Calculated properties

Formula & Space group & Method & Result & experiment \\
\hline
Ca₂CsCl₅ & I4/mcm & r²SCAN+rVV10 & volume 27.4 Å³ per atom & - \\
KHSO₄ (potassium bisulfate) & P2₁ & r²SCAN+rVV10 & volume 12.8 Å³ per atom & KHSO4 (Pbca): volume = 13.95 Å³/atom (diffraction) \\
delta-YH2 & Fm-3m & r2SCAN & formation energy -0.80 eV per atom & formation enthalpy = -226 kJ/mol (from hydrogen-saturated metal and H2 gas, van't Hoff plot) \\
Lu₂LiRbTe₄ & R-3m & HSE06 & calculated least direct gap 2.97 eV & - \\
AlCuSi₂P₄ & I-42m & r²SCAN+rVV10 & density 3.06 g/cm³; energy above competing phases 20 meV/atom; cohesive energy 4.33 eV/atom & - \\
TlK₆P₃ & P1 & r²SCAN+rVV10 & formation energy -0.36 eV per atom & - \\
InCdNiLi & F-43m & r2SCAN & magnetic moment 0.00 μB per atom & - \\
AlTa₃C₂ MAX phase & - & r2SCAN & shear modulus 170 GPa; Young's modulus 412 GPa & - \\